According to PET-MAD-S 1.6 (machine-learned potential), Zr₆AlGa₂N₃ in C2/m has a volume of 16 Å³ per atom.
At the rev-vdW-DF2 level, AgH₄WNTe₄ in I4̄ shows a volume of 21 Å³ per atom.
According to r2SCAN, InGa2AlAs4 in Pm (+1.5% uniaxial strain along [100]) has a volume of 24 Å³ per atom.
According to HSE06, Al₃BAs₃Sb in Amm2 (-3% uniaxial strain along [001]) has a volume of 22 Å³ per atom.
At the PBEsol level, IrTi₇ in I4/mmm shows a volume of 16 Å³ per atom.
At the optB88-vdW level, CoSn₂ (cobalt distannide) in I4/mcm shows a volume of 19 Å³ per atom. Experiment gives CoSn2 (I4/mcm) a volume of 18.42 Å³/atom (diffraction).
At the r²SCAN-L level, C3Si in Pmma shows a volume of 8 Å³ per atom.
According to rev-vdW-DF2, BS (boron monosulfide) in P3̄m1 has a volume of 14 Å³ per atom.
At the PBEsol level, Ba3Cr2O8 in R-3m (+0.75% biaxial strain in the (10-10) plane) shows a volume of 15 Å³ per atom. As measured, unstrained Ba3Cr2O8 (R-3m) has a volume of 15.68 Å³/atom (296 K, diffraction).
At the LDA level, Zr₂HgAl in P4/mmm shows a volume of 19 Å³ per atom.
At the SevenNet-0 (machine-learned potential) level, AlN (aluminum nitride) in F4̄3m (at 3 GPa) shows a volume of 10 Å³ per atom. In experiments on AlN (P63mc) at ambient pressure, the volume is 10.43 Å³/atom (diffraction).
At the PET-MAD-S 1.6 (machine-learned potential) level, Sc₆S₂OSe₆ in Imm2 shows a volume of 31 Å³ per atom.
At the PBEsol level, LaInHgS3 in Cmcm (+0.5% uniaxial strain along [100]) shows a volume of 27 Å³ per atom.
According to PET-OMat-S (machine-learned potential), HgSiSe in P2₁/m (remark: doubtful: it relaxed to a cell whose proportions differ from the given one's by over 8%) has a volume of 26 Å³ per atom.
According to r2SCAN, RbCaSbBr₆ in P312 has a volume of 39 Å³ per atom.
According to revTPSS, IrPTe in P2₁/c has a volume of 19 Å³ per atom.